Relaxed structures from a DFT study of Mn on Sb's site in Sb2S3 (Pnma)

They can include metastable forms and reference structures, such as a clean host or a free molecule. Learned potentials proposed many of the starting structures, and made any amorphous part.

A periodic cell (MnS36Sb23, charge +4), relaxed in r2SCAN+rVV10 with forces of up to 0.19 eV/Å left:
60
Lattice="0 0 -11.2231 0 -11.4668 0 -11.522 0 0" pbc="T T T"
Sb -4.023 -10.306 -11.135
Sb -2.335 -6.661 -10.553
Sb -9.789 -6.909 -10.49
Sb -6.046 -6.799 -10.307
S -5.644 -1.468 -10.215
S -9.52 -1.444 -10.243
S -1.8 -1.439 -10.16
S -5.731 -9.079 -9.222
S -10.122 -8.937 -9.03
S -1.733 -8.865 -9.041
Sb -11.409 -2.499 -8.934
Sb -7.576 -2.517 -8.944
Sb -3.735 -2.504 -8.868
S -0.289 -6.021 -8.714
S -7.894 -6.249 -8.588
S -3.907 -6.077 -8.61
Mn -0.298 -7.814 -7.745
Sb -3.888 -8.244 -7.44
S -11.37 -0.493 -7.355
S -7.59 -0.515 -7.411
S -3.74 -0.478 -7.362
Sb -8.097 -8.455 -7.317
S -5.672 -3.466 -6.655
S -1.805 -3.428 -6.683
S -9.387 -3.478 -6.575
S -10.165 -7.627 -6.169
S -1.673 -7.613 -6.172
S -5.734 -7.341 -5.981
Sb -9.511 -1.162 -5.729
Sb -5.596 -1.197 -5.664
Sb -1.789 -1.221 -5.596
Sb -3.677 -4.601 -4.965
Sb -11.373 -4.653 -4.901
Sb -7.524 -4.63 -4.921
S -7.758 -10.004 -4.523
S -3.886 -10.043 -4.53
S -0.051 -10.221 -4.304
S -11.425 -2.384 -3.914
S -3.724 -2.355 -3.93
Sb -5.801 -8.669 -3.709
S -7.433 -2.449 -3.713
Sb -9.714 -8.936 -3.269
Sb -1.957 -9.018 -3.212
S -5.546 -5.364 -3.187
S -9.497 -5.296 -3.2
S -1.784 -5.315 -3.207
Sb -5.746 -3.326 -1.816
S -9.596 -10.95 -1.677
Sb -9.498 -3.259 -1.669
S -2.058 -10.976 -1.642
S -5.848 -10.802 -1.596
Sb -1.747 -3.34 -1.643
S -0.076 -8.032 -0.933
S -3.949 -7.947 -0.819
S -7.849 -7.963 -0.708
S -11.358 -4.371 -0.369
S -7.587 -4.333 -0.387
S -3.479 -4.525 -0.239
Sb -7.734 -10.395 -0.003
Sb -0.111 -10.344 -0.019

A periodic cell (MnS36Sb23, charge +4, atomic moments summing to 2.2 μB), relaxed in r2SCAN+rVV10:
60
Lattice="0 0 -11.2231 0 -11.4668 0 -11.522 0 0" pbc="T T T"
Sb -3.848 -10.273 -11.215
Sb -5.667 -6.889 -10.42
Sb -9.481 -6.813 -10.392
Sb -1.826 -6.825 -10.425
S -5.841 -1.461 -10.164
S -9.671 -1.429 -10.156
S -1.992 -1.427 -10.159
S -5.687 -9.173 -9.39
S -9.801 -8.954 -9.062
S -1.608 -8.956 -9.08
Sb -7.758 -2.55 -8.909
Sb -3.905 -2.555 -8.923
Sb -0.07 -2.519 -8.927
S -3.789 -6.17 -8.659
S -11.454 -6.011 -8.712
S -7.61 -6.223 -8.627
Mn -11.465 -7.974 -7.639
S -7.731 -0.544 -7.384
S -3.905 -0.541 -7.4
S -0.054 -0.521 -7.385
Sb -7.795 -8.336 -7.28
Sb -3.663 -8.245 -7.305
S -9.681 -3.476 -6.669
S -5.819 -3.478 -6.658
S -1.995 -3.461 -6.676
S -9.835 -7.489 -6.069
S -1.588 -7.408 -6.123
S -5.656 -7.291 -5.884
Sb -1.981 -1.195 -5.683
Sb -9.674 -1.224 -5.643
Sb -5.828 -1.212 -5.649
Sb -7.768 -4.584 -4.904
Sb -3.936 -4.56 -4.868
Sb -0.097 -4.582 -4.849
S -3.767 -10.027 -4.565
S -11.466 -10.185 -4.47
S -7.609 -10.03 -4.501
S -7.751 -2.335 -3.881
S -0.076 -2.319 -3.879
S -3.909 -2.317 -3.848
Sb -5.676 -8.706 -3.599
Sb -1.806 -8.948 -3.357
Sb -9.588 -8.946 -3.338
S -9.686 -5.259 -3.151
S -5.841 -5.232 -3.144
S -1.992 -5.243 -3.131
S -9.544 -10.94 -1.754
S -5.676 -10.877 -1.656
S -1.887 -10.92 -1.742
Sb -9.673 -3.251 -1.604
Sb -5.833 -3.243 -1.585
Sb -1.994 -3.221 -1.606
S -11.461 -7.991 -0.912
S -7.669 -7.992 -0.863
S -3.713 -7.964 -0.839
S -0.077 -4.345 -0.371
S -7.771 -4.379 -0.343
S -3.897 -4.356 -0.345
Sb -11.475 -10.33 -0.128
Sb -7.547 -10.311 -0.047

A periodic cell (MnS36Sb23, charge +2, atomic moments summing to 2.2 μB), relaxed in r2SCAN+rVV10:
60
Lattice="0 0 -11.2231 0 -11.4668 0 -11.522 0 0" pbc="T T T"
Sb -3.925 -10.292 -11.21
Sb -5.769 -6.89 -10.403
Sb -9.574 -6.799 -10.418
Sb -1.962 -6.791 -10.394
S -5.782 -1.454 -10.154
S -9.623 -1.427 -10.176
S -1.939 -1.424 -10.168
S -5.77 -9.156 -9.403
S -9.845 -8.95 -9.135
S -1.67 -8.95 -9.135
Sb -7.716 -2.538 -8.912
Sb -3.849 -2.542 -8.91
Sb -0.021 -2.511 -8.928
S -11.5 -6.007 -8.7
S -7.666 -6.225 -8.624
S -3.857 -6.226 -8.628
Mn -11.515 -7.986 -7.656
S -7.696 -0.533 -7.384
S -3.843 -0.536 -7.381
S -0.001 -0.509 -7.378
Sb -7.816 -8.347 -7.271
Sb -3.697 -8.333 -7.231
S -9.608 -3.455 -6.663
S -5.769 -3.465 -6.658
S -1.923 -3.458 -6.666
S -9.873 -7.475 -6.095
S -1.629 -7.403 -6.12
S -5.733 -7.267 -5.862
Sb -9.624 -1.203 -5.654
Sb -5.771 -1.206 -5.644
Sb -1.925 -1.209 -5.649
Sb -7.684 -4.598 -4.913
Sb -3.846 -4.596 -4.913
Sb -0.002 -4.627 -4.904
S -3.865 -10.056 -4.525
S -7.681 -10.044 -4.516
S -0.013 -10.193 -4.424
S -0.004 -2.355 -3.902
S -7.678 -2.345 -3.886
S -3.853 -2.336 -3.894
Sb -5.768 -8.679 -3.633
Sb -9.649 -8.958 -3.294
Sb -1.889 -8.964 -3.315
S -9.609 -5.268 -3.159
S -1.922 -5.26 -3.161
S -5.763 -5.223 -3.155
S -9.582 -10.936 -1.711
S -5.751 -10.868 -1.652
S -1.959 -10.916 -1.699
Sb -9.604 -3.241 -1.659
Sb -5.763 -3.238 -1.607
Sb -1.914 -3.243 -1.644
S -11.508 -7.99 -0.942
S -7.756 -7.986 -0.86
S -3.764 -7.975 -0.822
S -11.517 -4.313 -0.382
S -7.697 -4.329 -0.355
S -3.821 -4.339 -0.354
Sb -7.589 -10.295 -0.01
Sb -0.001 -10.28 -0.048

A periodic cell (MnS36Sb23, atomic moments summing to 3.8 μB), relaxed in r2SCAN+rVV10 with forces of up to 0.10 eV/Å left:
60
Lattice="0 0 -11.2231 0 -11.4668 0 -11.522 0 0" pbc="T T T"
Sb -3.894 -10.262 -11.214
Sb -5.741 -6.904 -10.44
Sb -9.623 -6.755 -10.294
Sb -1.867 -6.753 -10.293
S -5.797 -1.457 -10.217
S -9.624 -1.439 -10.228
S -1.96 -1.447 -10.223
S -5.761 -9.146 -9.406
S -9.806 -8.976 -9.123
S -1.695 -8.982 -9.129
Sb -3.86 -2.551 -8.962
Sb -7.724 -2.549 -8.964
Sb -0.023 -2.533 -8.967
S -11.511 -5.959 -8.694
S -7.666 -6.214 -8.576
S -3.837 -6.215 -8.58
Mn -11.509 -8.129 -7.566
S -7.699 -0.542 -7.42
S -3.864 -0.541 -7.425
S -0.018 -0.503 -7.423
Sb -7.761 -8.315 -7.192
Sb -3.736 -8.315 -7.184
S -9.612 -3.453 -6.681
S -5.772 -3.469 -6.666
S -1.927 -3.456 -6.691
S -9.821 -7.512 -5.986
S -1.681 -7.471 -6.003
S -5.735 -7.266 -5.815
Sb -9.637 -1.196 -5.688
Sb -5.782 -1.207 -5.679
Sb -1.929 -1.2 -5.698
Sb -7.674 -4.61 -4.939
Sb -3.858 -4.604 -4.927
Sb -0.004 -4.637 -4.935
S -7.677 -10.083 -4.476
S -3.872 -10.088 -4.48
S -0.011 -10.225 -4.424
S -0.013 -2.355 -3.951
S -7.697 -2.343 -3.943
S -3.849 -2.336 -3.942
Sb -1.886 -8.952 -3.362
Sb -5.774 -8.795 -3.448
Sb -9.659 -8.954 -3.343
S -9.603 -5.247 -3.179
S -5.763 -5.213 -3.164
S -1.923 -5.242 -3.177
S -9.588 -10.918 -1.699
S -5.753 -10.886 -1.668
S -1.939 -10.897 -1.684
Sb -9.592 -3.215 -1.678
Sb -1.918 -3.212 -1.672
Sb -5.753 -3.207 -1.623
S -7.7 -7.981 -0.886
S -3.808 -7.976 -0.861
S -11.514 -7.948 -0.895
S -11.514 -4.267 -0.398
S -7.677 -4.309 -0.373
S -3.825 -4.308 -0.37
Sb -7.626 -10.268 -0.016
Sb 0 -10.226 -0.008

A periodic cell (MnS36Sb23, charge -2, atomic moments summing to 2.8 μB), relaxed in r2SCAN+rVV10 with forces of up to 0.18 eV/Å left:
60
Lattice="0 0 -11.2231 0 -11.4668 0 -11.522 0 0" pbc="T T T"
Sb -3.906 -10.244 -11.197
Sb -0.06 -10.153 -11.098
Sb -5.72 -6.945 -10.408
Sb -9.597 -6.778 -10.257
Sb -1.861 -6.602 -10.32
S -1.971 -1.453 -10.257
S -9.625 -1.484 -10.248
S -5.805 -1.519 -10.236
S -5.753 -9.153 -9.359
S -9.829 -9.021 -9.147
S -1.661 -9.01 -9.072
Sb -7.739 -2.599 -8.962
Sb -3.849 -2.627 -9.005
Sb -0.054 -2.587 -8.986
S -11.493 -5.956 -8.678
S -3.767 -6.225 -8.568
S -7.699 -6.242 -8.547
Mn -11.508 -8.156 -7.548
S -3.865 -0.567 -7.479
S -7.703 -0.547 -7.476
S -0.033 -0.524 -7.474
Sb -3.619 -8.35 -7.174
Sb -7.74 -8.342 -7.069
S -5.765 -3.483 -6.702
S -1.947 -3.467 -6.702
S -9.645 -3.447 -6.742
S -9.841 -7.502 -5.965
S -1.635 -7.454 -5.97
S -5.779 -7.249 -5.819
Sb -9.633 -1.196 -5.719
Sb -5.79 -1.194 -5.732
Sb -1.943 -1.198 -5.74
Sb -7.703 -4.605 -4.945
Sb -3.882 -4.572 -4.902
Sb -0.018 -4.617 -4.91
S -7.607 -10.062 -4.538
S -3.82 -10.1 -4.546
S -0.033 -10.255 -4.391
S -7.716 -2.311 -4.009
S -3.87 -2.301 -3.96
S -0.001 -2.325 -3.966
Sb -5.744 -8.78 -3.551
Sb -1.901 -8.975 -3.352
Sb -9.717 -8.964 -3.324
S -9.602 -5.21 -3.175
S -5.801 -5.155 -3.157
S -1.925 -5.217 -3.161
S -9.559 -10.919 -1.7
S -5.726 -10.885 -1.674
S -1.989 -10.89 -1.647
Sb -9.547 -3.154 -1.648
Sb -1.925 -3.198 -1.599
Sb -5.829 -3.131 -1.582
S -11.497 -7.974 -0.947
S -7.68 -7.976 -0.869
S -3.799 -7.935 -0.811
S -11.517 -4.255 -0.388
S -7.706 -4.341 -0.374
S -3.757 -4.347 -0.313
Sb -7.636 -10.292 -0.073

A periodic cell (MnS36Sb23, charge -2, atomic moments summing to 4.1 μB), relaxed in r2SCAN+rVV10 with forces of up to 0.18 eV/Å left:
60
Lattice="0 0 -11.2231 0 -11.4668 0 -11.522 0 0" pbc="T T T"
Sb -3.814 -10.251 -11.167
Sb -11.518 -10.186 -11.154
Sb -7.675 -10.249 -11.175
Sb -5.706 -6.904 -10.447
Sb -9.591 -6.798 -10.374
Sb -1.85 -6.77 -10.367
S -1.991 -1.455 -10.257
S -9.632 -1.463 -10.232
S -5.806 -1.487 -10.216
S -5.749 -9.148 -9.438
S -1.764 -9.057 -9.276
S -9.715 -9.047 -9.291
Sb -7.739 -2.61 -8.968
Sb -3.864 -2.628 -9.011
Sb -0.03 -2.615 -8.984
S -11.497 -6.011 -8.752
S -7.665 -6.219 -8.628
S -3.807 -6.229 -8.637
S -7.728 -0.562 -7.451
S -0.03 -0.565 -7.457
Mn -11.505 -8.01 -7.417
S -3.859 -0.577 -7.449
Sb -7.677 -8.27 -7.129
Sb -3.779 -8.3 -7.132
S -9.635 -3.488 -6.679
S -5.792 -3.484 -6.696
S -1.93 -3.492 -6.676
S -9.637 -7.386 -5.916
S -1.84 -7.377 -5.918
S -5.72 -7.193 -5.832
Sb -9.638 -1.213 -5.703
Sb -5.792 -1.215 -5.72
Sb -1.959 -1.216 -5.725
Sb -7.718 -4.607 -4.919
Sb -3.87 -4.603 -4.889
Sb -0.038 -4.63 -4.885
S -0.002 -10.161 -4.487
S -7.651 -10.1 -4.495
S -3.871 -10.078 -4.496
S -3.875 -2.307 -3.959
S -7.7 -2.326 -3.943
S -0.014 -2.346 -3.923
Sb -9.627 -8.956 -3.352
Sb -1.897 -8.934 -3.355
Sb -5.769 -8.934 -3.238
S -9.602 -5.22 -3.139
S -5.768 -5.186 -3.121
S -1.954 -5.202 -3.129
S -9.576 -10.905 -1.684
S -1.93 -10.89 -1.679
Sb -9.571 -3.152 -1.658
S -5.746 -10.945 -1.645
Sb -5.783 -3.148 -1.628
Sb -1.953 -3.142 -1.598
S -11.493 -7.949 -0.961
S -7.673 -7.988 -0.933
S -3.82 -7.977 -0.936
S -7.688 -4.302 -0.359
S -0.005 -4.239 -0.397
S -3.81 -4.314 -0.31

A periodic cell (MnS36Sb23, charge -4), relaxed in r2SCAN+rVV10 with forces of up to 0.14 eV/Å left:
60
Lattice="0 0 -11.2231 0 -11.4668 0 -11.522 0 0" pbc="T T T"
Sb -5.789 -6.994 -10.601
S -5.779 -1.52 -10.254
Sb -1.829 -6.927 -10.161
S -9.633 -1.452 -10.219
S -1.905 -1.438 -10.216
Sb -9.722 -6.908 -10.081
S -5.772 -9.255 -9.596
S -9.635 -9.275 -9.503
S -1.904 -9.271 -9.475
Sb -7.699 -2.571 -8.899
Sb -3.844 -2.546 -8.92
Sb -0.005 -2.505 -8.917
S -7.689 -6.385 -8.656
S -3.852 -6.341 -8.711
S -0.01 -6.326 -8.295
S -7.654 -0.536 -7.472
S -3.86 -0.517 -7.478
S -11.516 -0.566 -7.327
Sb -3.859 -8.405 -7.152
Sb -7.617 -8.479 -7.073
S -5.756 -3.446 -6.774
S -9.565 -3.483 -6.656
S -1.928 -3.481 -6.629
Mn -0.014 -7.255 -6.223
S -5.747 -7.242 -5.968
S -9.314 -7.219 -5.803
S -2.239 -7.162 -5.795
Sb -5.743 -1.173 -5.834
Sb -9.662 -1.293 -5.507
Sb -1.839 -1.284 -5.473
Sb -11.495 -5.131 -5.107
S -0.014 -9.192 -4.962
Sb -7.697 -4.636 -4.874
Sb -3.761 -4.627 -4.912
S -3.89 -10.089 -4.623
S -7.626 -10.048 -4.605
S -7.667 -2.341 -3.886
S -3.827 -2.332 -3.891
S -11.513 -1.982 -3.806
Sb -9.539 -8.67 -3.424
Sb -2.025 -8.736 -3.396
Sb -5.739 -9.016 -3.303
S -1.97 -5.296 -3.163
S -9.501 -5.312 -3.14
S -5.741 -5.275 -3.118
S -9.608 -10.869 -1.964
S -1.94 -10.886 -1.954
S -5.757 -10.987 -1.79
Sb -9.566 -3.27 -1.682
Sb -1.879 -3.252 -1.716
Sb -5.723 -3.263 -1.6
S -0.031 -8.002 -1.202
S -7.707 -7.995 -0.999
S -3.808 -7.973 -0.951
S -11.496 -4.347 -0.432
S -3.783 -4.323 -0.35
Sb -0.009 -10.265 -0.313
S -7.649 -4.335 -0.349
Sb -7.766 -10.264 -0.051
Sb -3.806 -10.253 -0.004

A periodic cell (MnS36Sb23, charge -3, atomic moments summing to 4.6 μB), relaxed in r2SCAN+rVV10:
60
Lattice="0 0 -11.2231 0 -11.4668 0 -11.522 0 0" pbc="T T T"
Sb -7.668 -10.32 -11.213
Sb -3.777 -10.242 -11.168
Sb -0.002 -10.177 -11.104
Sb -5.742 -6.944 -10.43
Sb -9.615 -6.843 -10.309
Sb -1.866 -6.689 -10.344
S -1.992 -1.431 -10.329
S -9.619 -1.508 -10.237
S -5.833 -1.537 -10.247
S -5.737 -9.184 -9.424
S -9.714 -9.109 -9.288
S -1.753 -9.076 -9.276
Sb -3.819 -2.702 -9.109
Sb -0.054 -2.627 -9.047
Sb -7.741 -2.618 -8.865
S -11.486 -6.045 -8.679
S -7.672 -6.29 -8.586
S -3.799 -6.265 -8.599
S -0.117 -0.522 -7.571
S -3.814 -0.575 -7.541
S -7.727 -0.497 -7.542
Mn -11.514 -8.119 -7.395
Sb -7.673 -8.336 -7.081
Sb -3.738 -8.333 -7.128
S -9.732 -3.406 -6.861
S -5.748 -3.437 -6.801
S -1.935 -3.494 -6.642
S -9.622 -7.441 -5.884
S -1.835 -7.391 -5.892
S -5.714 -7.251 -5.841
Sb -9.675 -1.172 -5.796
Sb -5.763 -1.177 -5.804
Sb -1.968 -1.172 -5.783
Sb -7.721 -4.625 -4.962
Sb -0.071 -4.52 -4.851
Sb -3.923 -4.533 -4.843
S -7.64 -10.118 -4.481
S -3.865 -10.095 -4.481
S -0.004 -10.134 -4.483
S -7.759 -2.239 -4.265
S -11.501 -2.245 -3.969
S -3.933 -2.225 -4.009
Sb -9.62 -8.95 -3.338
Sb -5.76 -8.924 -3.278
Sb -1.904 -8.925 -3.337
S -1.977 -5.173 -3.15
S -5.931 -5.065 -3.167
S -9.488 -5.104 -3.149
S -9.553 -10.931 -1.698
S -5.725 -10.93 -1.659
S -1.922 -10.888 -1.687
Sb -9.216 -3.054 -1.545
Sb -1.923 -3.206 -1.416
Sb -6.168 -2.996 -1.432
S -11.477 -7.978 -0.967
S -7.656 -8.032 -0.906
S -3.813 -7.978 -0.923
S -0.015 -4.296 -0.356
S -7.718 -4.494 -0.135
S -3.595 -4.43 -0.088

A periodic cell (MnS36Sb23, charge -1, atomic moments summing to 4.5 μB), relaxed in r2SCAN+rVV10 with forces of up to 0.17 eV/Å left:
60
Lattice="0 0 -11.2231 0 -11.4668 0 -11.522 0 0" pbc="T T T"
Sb -7.682 -10.253 -11.192
Sb -11.519 -10.205 -11.195
Sb -3.833 -10.247 -11.178
Sb -5.748 -6.899 -10.438
Sb -9.626 -6.808 -10.364
Sb -1.86 -6.807 -10.363
S -9.623 -1.451 -10.211
S -5.797 -1.461 -10.198
S -1.966 -1.455 -10.207
S -5.753 -9.152 -9.457
S -9.725 -9.043 -9.297
S -1.784 -9.048 -9.299
Sb -7.715 -2.573 -8.96
Sb -3.868 -2.576 -8.957
Sb -0.028 -2.56 -8.97
S -11.519 -6.02 -8.745
S -7.67 -6.215 -8.63
S -3.836 -6.216 -8.639
Mn -11.503 -8.02 -7.408
S -7.706 -0.562 -7.417
S -3.86 -0.562 -7.418
S -0.017 -0.537 -7.423
Sb -7.686 -8.265 -7.134
Sb -3.798 -8.261 -7.132
S -9.62 -3.479 -6.667
S -5.774 -3.478 -6.666
S -1.923 -3.479 -6.672
S -9.631 -7.376 -5.912
S -1.85 -7.361 -5.923
S -5.738 -7.184 -5.829
Sb -9.63 -1.211 -5.68
Sb -5.785 -1.218 -5.672
Sb -1.936 -1.211 -5.688
Sb -7.693 -4.614 -4.923
Sb -3.85 -4.612 -4.914
Sb -0.007 -4.635 -4.923
S -7.671 -10.095 -4.495
S -3.875 -10.085 -4.491
S -0.005 -10.147 -4.522
S -0.014 -2.352 -3.933
S -7.692 -2.336 -3.933
S -3.857 -2.332 -3.934
Sb -1.903 -8.951 -3.363
Sb -9.634 -8.948 -3.365
Sb -5.779 -8.938 -3.237
S -9.601 -5.223 -3.152
S -1.928 -5.219 -3.151
S -5.766 -5.22 -3.143
S -5.76 -10.951 -1.66
S -9.595 -10.91 -1.702
S -1.924 -10.907 -1.696
Sb -9.581 -3.178 -1.661
Sb -1.923 -3.176 -1.656
Sb -5.755 -3.205 -1.631
S -11.512 -7.95 -0.95
S -7.687 -8 -0.941
S -3.831 -8 -0.94
S -7.675 -4.299 -0.368
S -3.828 -4.295 -0.365
S -11.511 -4.245 -0.403

A periodic cell (MnS36Sb23, charge +1, atomic moments summing to 2.9 μB), relaxed in r2SCAN+rVV10 with forces of up to 0.11 eV/Å left:
60
Lattice="0 0 -11.2231 0 -11.4668 0 -11.522 0 0" pbc="T T T"
Sb -3.921 -10.299 -11.193
Sb -5.76 -6.876 -10.417
Sb -9.569 -6.786 -10.413
Sb -1.96 -6.788 -10.409
S -5.791 -1.462 -10.187
S -9.637 -1.442 -10.199
S -1.945 -1.445 -10.194
S -5.763 -9.143 -9.405
S -9.843 -8.941 -9.138
S -1.665 -8.947 -9.143
Sb -7.72 -2.54 -8.924
Sb -3.853 -2.545 -8.921
Sb -0.023 -2.514 -8.924
S -11.512 -6.005 -8.696
S -7.668 -6.221 -8.625
S -3.85 -6.221 -8.627
Mn -11.511 -7.984 -7.662
S -7.702 -0.534 -7.388
S -3.854 -0.537 -7.391
S -0.012 -0.503 -7.385
Sb -7.805 -8.345 -7.267
Sb -3.698 -8.333 -7.246
S -1.927 -3.45 -6.655
S -5.769 -3.465 -6.65
S -9.605 -3.449 -6.649
S -9.885 -7.49 -6.106
S -1.617 -7.426 -6.129
S -5.734 -7.267 -5.878
Sb -1.928 -1.199 -5.651
Sb -9.63 -1.195 -5.647
Sb -5.779 -1.205 -5.649
Sb -7.677 -4.602 -4.914
Sb -3.853 -4.599 -4.91
Sb -0.002 -4.631 -4.91
S -7.69 -10.032 -4.511
S -3.856 -10.049 -4.512
S -0.012 -10.196 -4.401
S -0.009 -2.36 -3.916
S -7.69 -2.346 -3.905
S -3.851 -2.341 -3.904
Sb -5.769 -8.689 -3.626
Sb -9.662 -8.962 -3.275
Sb -1.88 -8.974 -3.287
S -9.6 -5.266 -3.163
S -1.921 -5.262 -3.162
S -5.76 -5.227 -3.15
S -9.571 -10.946 -1.705
S -1.957 -10.929 -1.685
Sb -9.593 -3.242 -1.651
S -5.754 -10.844 -1.648
Sb -5.752 -3.23 -1.608
Sb -1.907 -3.241 -1.645
S -11.518 -7.991 -0.934
S -7.744 -7.986 -0.855
S -3.776 -7.984 -0.824
S -11.507 -4.311 -0.37
S -7.679 -4.319 -0.338
S -3.814 -4.325 -0.341
Sb -7.604 -10.299 -0.001
Sb 0.001 -10.276 -0.027

A periodic cell (MnS36Sb23, charge +3, atomic moments summing to 1.5 μB), relaxed in r2SCAN+rVV10 with forces of up to 0.11 eV/Å left:
60
Lattice="0 0 -11.2231 0 -11.4668 0 -11.522 0 0" pbc="T T T"
Sb -3.895 -10.271 -11.208
Sb -5.664 -6.869 -10.393
Sb -9.473 -6.785 -10.42
Sb -1.877 -6.803 -10.44
S -1.99 -1.435 -10.169
S -5.826 -1.476 -10.143
S -9.664 -1.421 -10.145
S -5.718 -9.145 -9.413
S -9.807 -8.933 -9.129
S -1.622 -8.942 -9.148
Sb -3.893 -2.557 -8.906
Sb -7.756 -2.544 -8.897
Sb -0.066 -2.511 -8.927
S -11.453 -5.989 -8.719
S -7.626 -6.235 -8.63
S -3.797 -6.201 -8.642
Mn -11.469 -7.953 -7.668
S -7.722 -0.543 -7.364
S -3.881 -0.548 -7.381
S -0.058 -0.509 -7.366
Sb -7.792 -8.37 -7.275
Sb -3.653 -8.309 -7.249
S -9.653 -3.456 -6.648
S -5.802 -3.481 -6.646
S -1.976 -3.463 -6.645
S -9.84 -7.495 -6.093
S -1.585 -7.387 -6.123
S -5.692 -7.262 -5.889
Sb -1.96 -1.195 -5.668
Sb -9.657 -1.202 -5.627
Sb -5.813 -1.218 -5.632
Sb -7.744 -4.607 -4.941
Sb -3.898 -4.596 -4.901
Sb -0.065 -4.615 -4.883
S -7.642 -10.047 -4.515
S -3.831 -10.048 -4.536
S -11.506 -10.185 -4.407
S -7.726 -2.36 -3.894
S -0.045 -2.352 -3.881
S -3.915 -2.355 -3.837
Sb -5.728 -8.66 -3.668
Sb -9.604 -8.965 -3.276
Sb -1.861 -8.961 -3.3
S -9.672 -5.272 -3.165
S -5.823 -5.256 -3.158
S -1.938 -5.265 -3.149
S -9.551 -10.955 -1.714
S -1.933 -10.921 -1.693
Sb -9.641 -3.246 -1.651
Sb -1.944 -3.218 -1.662
S -5.714 -10.853 -1.644
Sb -5.78 -3.268 -1.646
S -11.488 -8.007 -0.96
S -7.731 -7.988 -0.862
S -3.711 -7.961 -0.839
S -3.841 -4.331 -0.377
S -0.03 -4.29 -0.37
S -7.765 -4.342 -0.349
Sb -11.493 -10.29 -0.049
Sb -7.563 -10.299 -0.014

A periodic cell (MnS36Sb23, charge +4), relaxed in r2SCAN+rVV10 with forces of up to 0.13 eV/Å left:
60
Lattice="0 0 -11.2231 0 -11.4668 0 -11.522 0 0" pbc="T T T"
Sb -6.866 -10.179 -11.214
Mn -10.528 -9.967 -11.207
Sb -2.807 -10.253 -11.148
Sb -4.906 -7.018 -10.522
Sb -0.981 -7.049 -10.431
Sb -8.753 -6.933 -10.437
S -10.5 -1.009 -10.307
S -2.759 -1.478 -10.229
S -6.594 -1.219 -10.248
S -8.994 -9.451 -9.753
S -0.721 -9.46 -9.696
S -5.132 -9.318 -9.466
Sb -0.769 -2.226 -8.9
Sb -8.598 -2.077 -8.936
S -2.831 -6.458 -8.775
Sb -4.676 -2.352 -8.782
S -10.666 -6.354 -8.737
S -7.037 -6.296 -8.725
Sb -6.9 -8.409 -7.264
S -4.652 -0.372 -7.253
Sb -2.96 -8.497 -7.201
S -8.479 -0.266 -7.215
S -0.872 -0.33 -7.239
Sb -10.67 -8.457 -7.079
S -2.765 -3.439 -6.803
S -10.401 -3.457 -6.727
S -6.62 -3.402 -6.736
S -4.917 -7.377 -6.104
S -1.093 -7.404 -5.894
S -8.813 -7.318 -5.852
Sb -6.638 -1.209 -5.561
Sb -2.732 -1.23 -5.644
Sb -10.439 -1.271 -5.505
Sb -8.533 -4.475 -5.032
Sb -0.821 -4.508 -4.976
Sb -4.686 -4.522 -4.93
S -10.715 -9.994 -4.448
S -3.034 -9.995 -4.361
S -6.924 -9.936 -4.433
S -8.527 -2.253 -3.809
S -0.773 -2.298 -3.799
S -4.716 -2.337 -3.693
S -10.442 -5.405 -3.292
S -6.584 -5.384 -3.283
S -2.729 -5.333 -3.284
Sb -8.826 -8.886 -3.198
Sb -4.99 -8.875 -3.105
Sb -1.12 -8.924 -3.132
Sb -6.532 -3.412 -1.783
Sb -2.748 -3.366 -1.719
S -5.051 -10.914 -1.633
Sb -10.462 -3.552 -1.643
S -0.826 -10.828 -1.471
S -9.008 -10.803 -1.444
S -2.989 -7.874 -0.962
S -6.85 -7.842 -1.008
S -10.594 -8.037 -0.88
S -0.884 -4.478 -0.253
S -4.649 -4.27 -0.348
S -8.535 -4.514 -0.216

A periodic cell (MnS36Sb23, charge +1, net moment 3 μB), relaxed in HSE06:
60
Lattice="0 0 -11.2231 0 -11.4668 0 -11.522 0 0" pbc="T T T"
Sb -5.763 -7.006 -10.544
Sb -9.623 -6.859 -10.528
Sb -1.915 -6.882 -10.524
S -5.779 -1.47 -10.153
S -1.954 -1.453 -10.141
S -9.607 -1.435 -10.145
S -9.847 -9.239 -9.791
S -1.675 -9.245 -9.77
S -5.787 -9.214 -9.488
Sb -3.858 -2.55 -8.902
Sb -7.695 -2.538 -8.911
Sb -0.013 -2.517 -8.913
S -7.77 -6.381 -8.771
S -3.77 -6.405 -8.762
S -11.519 -6.308 -8.765
S -7.682 -0.58 -7.348
S -3.85 -0.585 -7.349
S -0.002 -0.569 -7.34
Sb -3.826 -8.361 -7.216
Sb -11.51 -8.276 -7.165
Sb -7.691 -8.342 -7.239
S -9.594 -3.467 -6.58
S -5.755 -3.472 -6.585
S -1.914 -3.466 -6.587
S -5.756 -7.31 -6.029
S -9.584 -7.225 -5.928
S -1.917 -7.232 -5.94
Sb -9.6 -1.217 -5.629
Sb -5.765 -1.23 -5.62
Sb -1.933 -1.22 -5.628
Sb -11.504 -4.553 -4.839
Sb -7.672 -4.562 -4.842
Sb -3.819 -4.563 -4.839
S -0.02 -9.992 -4.564
S -7.742 -10.085 -4.46
S -3.803 -10.091 -4.484
S -11.52 -2.319 -3.862
S -7.663 -2.332 -3.862
S -3.848 -2.328 -3.869
Sb -9.636 -8.886 -3.338
Sb -1.925 -8.894 -3.346
Sb -5.775 -9.032 -3.222
S -9.588 -5.184 -3.101
S -5.744 -5.24 -3.11
S -1.905 -5.188 -3.099
S -5.747 -10.984 -1.714
S -9.882 -10.741 -1.582
S -1.678 -10.746 -1.572
Sb -5.739 -3.268 -1.585
Sb -9.571 -3.195 -1.589
Sb -1.904 -3.203 -1.579
S -0.009 -7.829 -1.159
S -7.663 -8.051 -1.006
S -3.867 -8.051 -0.985
S -7.675 -4.303 -0.312
S -3.795 -4.31 -0.306
S -11.49 -4.238 -0.312
Mn -0.013 -9.843 -0.157
Sb -7.778 -10.296 -0.009
Sb -3.774 -10.309 -0.012
